With PET-OMat-S (machine-learned potential), we obtain for orthorhombic Mg3Cd2Be3S8 [Cmm2] a volume of 20.2 Å³ per atom.

Calculations on SnSi7Ge8 [F-43m] with MACE-MPA-0 (machine-learned potential) yield a volume of 22.5 Å³ per atom.

In experiments on PbF2 (Pnma), the volume is 16.01 Å³/atom (diffraction). With DFT-r2SCAN, we obtain for alpha-PbF2 a volume of 15.9 Å³ per atom.

With DFT-PBE, we obtain for hexagonal LuScOs4 [P63mc] a volume of 17.0 Å³ per atom.